Within HSE06@PBE, LiSbZr2O6 (space group C2/m) is found to have a calculated band gap of 3.76 eV.

Within DFT (PBEsol), Ge2Si (space group C2/m, no. 12) (+0.5% (001) biaxial strain) is found to have a total energy per atom referenced to zero strain of 0.528 meV per atom and an average in-plane stress (tensile positive) of 0.785 GPa.

HfO8TiV2 (space group Cmm2, no. 35) (in the HfNb2TiO8 lattice) was studied in DFT (PBEsol), where its density of states within about 0.4 eV of the Fermi energy equals 0.405 states/eV per atom, its spin polarisation near the Fermi level equals 95.64 % and its max. atomic spin moment m_s equals 0.990 μ_B.

Co3Ni2Si10 (space group Immm, no. 71) (+2.4% strain applied along the [100] axis) was studied in PET-OMat-S (machine-learned potential), where its volume equals 13.0 Å³ per atom.

Within PET-OMat-S (machine-learned potential), GeMo3C3Sn (space group P3m1) is found to have a wavenumber of the lowest-lying optical phonon at the Brillouin zone centre (negative if imaginary) of 47.07 cm^-1.

Within SevenNet-l3i5 (machine-learned potential), N2TaV (space group Pmm2, no. 25) is found to have a wavenumber of the lowest-lying optical phonon at the Brillouin zone centre (negative if imaginary) of -77.93 cm^-1.

orthorhombic BaCl2 (+1.5% equibiaxial strain in (100), other strain components zero) was studied in DFT (PBE), where its calculated band gap equals 5.12 eV.

O5Pb3Zr (space group I4/mcm, no. 140) was studied in SevenNet-l3i5 (machine-learned potential), where its volume equals 17.1 Å³ per atom.

Within r2SCAN meta-GGA, zinc-blende GaSb (space group F-43m) (+2% uniaxial strain along [001]) is found to have a total energy per atom referenced to zero strain of 2.198 meV per atom and a uniaxial stress (tension positive) of 1.345 GPa.

Within MACE-MPA-0 (machine-learned potential), GeMg2O6Sn (space group R3, no. 146) is found to have a bulk modulus K of 150 GPa.

Within DFT-LDA, Br4CuGa (space group C2/m, no. 12) (-1% strain applied along the [010] axis) is found to have a calculated band gap of 0.29 eV.

Ge2NF (space group Aem2) (at 1.5 GPa) was studied in rev-vdW-DF2, where its length of lattice vector a equals 7.694 angstrom, its cell parameter along the b axis equals 5.425 angstrom, its lattice parameter c equals 5.526 angstrom, its mass density equals 5.134 g/cm3, its mean nearest-neighbor separation equals 2.002 angstrom and its d_min(Ge–first shell) equals 1.950 angstrom.

Within DFT (PBEsol), BInN2 (space group R3m, no. 160) (pressure: 10 GPa) is found to have a ΔV/V of -5.030 %.

Within r2SCAN meta-GGA, F5Li3Na2 (space group I4/mmm, no. 139) (+1.5% (001) biaxial strain) is found to have a calculated band gap of 7.73 eV.

HfZr3O8 (space group Pmmm) was studied in optB88-vdW, where its volume equals 11.2 Å³ per atom.

HfN3TiZr (space group Imm2, no. 44) (+0.8% (001) biaxial strain) was studied in DFT (PBE), where its density of states within about 0.2 eV of the Fermi energy equals 0.402 states/eV per atom, its total energy per atom referenced to zero strain equals 2.132 meV per atom and its average in-plane stress (tensile positive) equals 3.974 GPa.

antiperovskite Fe3GaN (space group Pm-3m, no. 221) was studied in PET-OMat-S (machine-learned potential), where its wavenumber of the lowest-lying optical phonon at the Brillouin zone centre (negative if imaginary) equals 141.3 cm^-1.

Within MACE-MPA-0+D3(BJ) (machine-learned potential), 1T-HfSe2 (space group P-3m1) (+3% biaxial strain in the (0001) plane, other dimensions held) is found to have a total energy per atom referenced to zero strain of 16.09 meV per atom and an average in-plane stress (tensile positive) of 3.381 GPa.

Within SevenNet-0 (machine-learned potential), orthorhombic-I O2Zr (space group Pbca, no. 61) is found to have a formation enthalpy of -3.37 eV/atom. When O2Zr (monoclinic, P21/c) is measured, the formation enthalpy is -1100.6 kJ/mol, or -3.8023 eV/atom (298 K).

Within PET-OMat-S (machine-learned potential), MoN2Ti (space group P-6, no. 174) (-0.5% strain applied along the [1-100] axis) is found to have a volume of 10.5 Å³ per atom.

MgO8Zn7 (space group Pm, no. 6) (-1.6% (010) biaxial strain) was studied in DFT (PBE), where its calculated band gap equals 1.01 eV.

Within r2SCAN+rVV10, Nowotny–Juza LiPZn is found to have a volume of 15.4 Å³ per atom. As measured, it has a volume of 16.08 Å³/atom (diffraction).

LuTaO4 (space group P-4m2) (at 4.5 GPa) was studied in DFT (PBE), where its calculated band gap equals 2.15 eV.

C2Nb2TaV (space group Cm, no. 8) (+3.6% strain applied along the [100] axis) was studied in r2SCAN meta-GGA, where its volume equals 13.5 Å³ per atom.